Task: estimate the r2SCAN result for Sc replacing Mo (ScMo) in hexagonal BaMoO₃ (P6₃/mmc) (1 out of 8).
Answer: cell parameter a 5.849 Å, unit-cell parameter c 9.423 Å, ⟨d⟩ from the doped site to its 6 NNs 2.095 Å and per-atom volume change ΔV/V0 1.195 %

Q: What does r2SCAN give for orthorhombic TaNiSi(100) (Pnma) (12.3 Å thin film)?
A: The calculated band-gap energy is 0.00 eV.

Task: estimate the rMS-RPBEl result for Ta4NbMo3 (Pmmm).
Answer: electronic density of states near the Fermi level (within about 0.4 eV) 0.933 states/eV per atom

Q: What does PET-MAD-S 1.6 (machine-learned potential) give for a neutral La vacancy defect (VLa) (next to 1 As, 2 Bi and 3 Se) in monoclinic La₄BiAsSe₂ (P2/m) (32-atom supercell, elemental reference states)?
A: The ΔEf is 2.77 eV.

Q: What does HSE06 give for tetragonal CaNiGe(100) (P4/nmm) (8.3 Å thin film)?
A: The work function Φ is 3.28 eV.

Task: estimate the mBEEF result for orthorhombic Ti₂Ga(001) (Cmcm) (9.1 Å thin film).
Answer: electronic density of states near the Fermi level (within about 0.2 eV) 1.357 states/eV per atom

Q: What does r2SCAN give for a neutral As vacancy defect (VAs) in orthorhombic La₂AsSe (Pmmn) (32-atom supercell, elemental reference states)?
A: The ΔEf is 4.47 eV.

Task: estimate the HSE06 result for the (11-20) surface of FrZnBi (P-6m2) (11.7 Å film) (remark: doubtful: it includes the strain energy of another functional's geometry).
Answer: surface energy per unit area 0.22 J/m^2

Task: estimate the r2SCAN result for a neutral As vacancy defect (VAs) in rhombohedral KNa₂Au₃As₂ (R-3m) (32-atom supercell).
Answer: calculated largest energy gap near the Fermi level 0.526 eV and calculated energy separation between the highest filled and lowest empty states 0.000 eV

Q: What does PBEsol give for monoclinic CdHg₃Ge₂Te₈ (C2)?
A: The formation energy is -0.10 eV atom⁻¹.

Task: estimate the HSE06 result for Al substituting for Ga (site 1 of 2) in BaGa2O4 (Cc) (1 in 8).
Answer: cell parameter a 7.446 Å, unit-cell edge length b 13.59 Å, unit-cell parameter c 5.833 Å, ⟨d⟩ from the doped site to its 4 NNs 1.776 Å and per-atom volume change ΔV/V0 -0.284 %

Q: What does HSE06 give for the (001) surface of Nb2WMo8 (C2/m) (13.6 Å film) (remark: doubtful: it includes the strain energy of another functional's geometry)?
A: The surface energy per unit area is 3.49 J/m^2.

Q: What does vdW-DF3-opt2 give for orthorhombic KLiCu₂Br₄(001) (I222) (4.2 Å thin film) (remark: doubtful: it includes the strain energy of another functional's geometry)?
A: The surface energy per unit area is 0.17 J/m^2.

Q: What does rev-vdW-DF2 give for In2AlTe3 (C2/m)?
A: The average volume per atom is 34.1 A^3/atom.

Task: estimate the HSE06 result for a neutral Si vacancy defect (VSi) (site 3 of 5) in monoclinic Zr₂Ti₆Si₇Ge (Cm) (32-atom supercell, elemental reference states) (remark: doubtful: it includes the strain energy of another functional's geometry).
Answer: ΔEf 2.99 eV

Q: What does PET-OMAD-S (machine-learned potential) give for a neutral Ni vacancy defect (VNi) (site 2 of 3) in hexagonal TaNi₇ (P-6m2) (24-site supercell, μ_Ta at the Ta-rich limit)?
A: The ΔEf is 1.45 eV.

Task: estimate the PBEsol result for tetragonal FeCo₂Al₄ (I4/mmm).
Answer: electronic density of states near the Fermi level (within about 0.4 eV) 0.484 states/eV per atom, spin polarization near the Fermi level 1.39 % and maximum spin magnetic moment on a single atom 0.063 Bohr magnetons

Q: What does HSE06 give for orthorhombic lithium zirconium oxide(100) (Cmmm) (4.2 Å thin film)?
A: The calculated band-gap energy is 5.64 eV.
Experiment gives bulk Li2ZrO3 (C2/c) a smallest direct gap of 5.5 eV (powder, UV-vis diffuse reflectance).

Q: What does r2SCAN give for a neutral Ni vacancy defect (VNi) (site 2 of 2) in trigonal Ni₄Ag₃In₃ (P-3m1) (30-atom supercell)?
A: The electronic density of states near the Fermi level (within about 0.4 eV) is 0.548 states/eV per atom.

Q: What does r2SCAN give for rhombohedral Nb₃W(0001) (R-3m) (3.7 Å thin film)?
A: The ⟨dNN⟩ is 2.542 Å, the film thickness t from the outermost nuclear positions is 2.399 Å and the smallest interatomic separation is 2.258 Å.

Q: What does r²SCAN+SOC give for Sb replacing Si (SbSi) in orthorhombic Nb₄SiC₂ (Cmcm) (1 out of 6)?
A: The electronic density of states near the Fermi level (within about 0.4 eV) is 0.411 states/eV per atom.

Q: What does optB88-vdW give for BaSrMg4 (F-43m)?
A: The electronic density of states near the Fermi level (within about 0.4 eV) is 0.834 states/eV per atom.

Task: estimate the r²SCAN+SOC result for tetragonal ScAuAg(110) (I4mm) (12.4 Å thin film).
Answer: work function Φ 4.17 eV

Task: estimate the HSE06 result for tetragonal SrCaB₄C₄ (I422).
Answer: bulk modulus B0 139 GPa

Q: What does BEEF-vdW give for orthorhombic YbAu₃(100) (Pmmn) (4.9 Å thin film)?
A: The work function Φ is 4.55 eV.

Task: estimate the PBEsol result for tetragonal Hg₂SiS₄ (I-42m).
Answer: total (electronic + ionic) dielectric constant 16.1

Q: What does HSE06 give for tetragonal RuRh₄(001) (I4/m) (5.7 Å thin film) (remark: doubtful: it includes the strain energy of another functional's geometry)?
A: The surface energy per unit area is 2.82 J/m^2.

Q: What does optB88-vdW give for tetragonal CaScTaIr₂(100) (I-4m2) (8.7 Å thin film)?
A: The work function Φ is 3.66 eV.

Q: What does LAK give for Ba replacing La (BaLa) in orthorhombic lanthanum orthotantalate (1 out of 4) (remark: doubtful: it includes the strain energy of another functional's geometry)?
A: The ΔE_sub is 4.19 eV.

Task: estimate the MACE-MPA-0 (machine-learned potential) result for tetragonal YFe₄As₂ (P4₂/mnm).
Answer: formation energy -0.44 eV atom⁻¹

Q: What does PBEsol give for trigonal EuAl₂Ge₂ (P-3m1)?
A: The average volume per atom is 21.3 A^3/atom.
Experimentally, it has a volume of 22.51 Å³/atom (293 K, diffraction).

Task: estimate the r2SCAN result for Cr replacing Mn (CrMn) in defect chalcopyrite manganese selenogallate (1 out of 5).
Answer: net spin magnetic moment per cell 24 Bohr magnetons and maximum spin magnetic moment on a single atom 4.443 Bohr magnetons